Calculated properties

Within rev-vdW-DF2, TaMoS3Se (Pmc21) is found to have a DOS near EF (about ±0.4 eV) of 0.494 states/eV per atom.
Within r2SCAN, VPdIr4 (C2/m) is found to have an E_form of -0.16 eV per atom.
bct indium was studied in r2SCAN-L, where its atomic volume equals 27.6 Å3/atom. In experiments on it, the volume is 26.02 Å³/atom (diffraction).
Within WC, the gadolinium lutetium oxide GdLuO3 (#156) (1 + 1 superlattice) is found to have a calculated E_gap of 3.21 eV.
Within WC, the zirconium titanium germanide ZrTiGe2 (#51) is found to have a DOS near EF (about ±0.4 eV) of 0.550 states/eV per atom.
Within r2SCAN, paramontroseite vanadium dioxide is found to have an atomic volume of 10.5 Å3/atom. As measured, it has a volume of 11.21 Å³/atom (diffraction).
Within PBEsol, the beryllium aluminum gallium telluride BeAlGaTe4 (#1) (2 + 2 superlattice) is found to have a CBM effective mass of 0.37 mₑ.
the cesium silver iodide Cs3Ag2I (#123) was studied in PBEsol, where its E_form equals -0.43 eV per atom.
Co3Ni3Pt2 intermetallic (#47) (1 + 1 superlattice) was studied in HSE06, where its DOS near EF (about ±0.4 eV) equals 0.343 states/eV per atom, its electron spin polarization in an energy window around EF equals -46.02 % and its maximum site-projected spin moment equals 2.322 μ_B.
tetrataenite (FeNi) was studied in HISS (remark: doubtful: the result may have an error that comes from the set-up or the analysis), where its elastic tensor component C11 equals 1.46 GPa, its elastic tensor component C12 equals 103.8 GPa, its elastic tensor component C13 equals 261.3 GPa, its elastic tensor component C33 equals 165.0 GPa and its elastic tensor component C44 equals -218.9 GPa.
CoNiPt2 intermetallic (#47) (3 + 3 superlattice) was studied in PET-OMat-S (machine-learned potential), where its atomic volume equals 13.4 Å3/atom.
Sr4CuAuBi2 (P4/nmm) (2 + 2 superlattice) was studied in HSE06, where its E_form equals -0.74 eV per atom.